Calculated properties

Crystal, Symmetry, System, Functional, Volume [Å³/atom], measured
fluorite-type strontium dichloride, No. 225, at a pressure of 1.5 GPa, LDA, 25.4, SrCl2 (Fm-3m) at ambient pressure: volume 28.23 Å³/atom (diffraction)
tetragonal Nb₃Al₅ intermetallic, No. 123, -, GGA-PBE, 16.5, -
B2 LuZn, -, -, LDA, 19.3, volume 21.27 Å³/atom (diffraction)
AlB2N3, Cmc21, -, LDA, 7.0, -
Rb4IBr3, Pm-3m, -, PET-OMAD-S (machine-learned potential), 42.4, -
rhombohedral potassium lanthanum sulfide (KLaS₂), No. 166, -, GGA-PBEsol, 28.2, "volume 28.79 Å³/atom (300 K, diffraction)"
trigonal strontium magnesium antimonide (SrMg₂Sb₂), No. 164, (0001) in-plane biaxial strain of +2%, GGA-PBEsol, 30.5, unstrained SrMg2Sb2 (P-3m1): volume 29.96 Å³/atom (diffraction)
rhombohedral barium titanium oxide, -, -, PET-OMat-S (machine-learned potential), 13.6, volume 12.84 Å³/atom (diffraction)
B2 PdIn, -, -, GGA-PBEsol, 17.1, -
L12 Ni3Ge, Pm-3m, -, LDA, 10.6, -
rock-salt potassium fluoride, -, (001) in-plane biaxial strain of +2%, GGA-PBEsol, 19.3, unstrained KF (Fm-3m): volume 19.11 Å³/atom (diffraction)
monoclinic cadmium zinc oxide (CdZn₃O₄), No. 8, -, WC, 12.8, -
NaCl-type scandium monoarsenide, -, (001) in-plane biaxial strain of -1%, GGA-PBE, 20.3, unstrained ScAs (Fm-3m): volume 20.39 Å³/atom (diffraction)
rhombohedral scandium indium aluminum nitride (ScInAl₂N₄), No. 160, -, PET-OMat-S (machine-learned potential), 10.3, -
rhombohedral cadmium magnesium sulfide (CdMgS₂), No. 160, -, PET-MAD-S 1.6 (machine-learned potential), 24.0, -
zinc-blende InP, F-43m, +1.5% biaxial strain in the (001) plane, RPBE, 27.5, unstrained InP (F-43m): volume 25.41 Å³/atom (diffraction)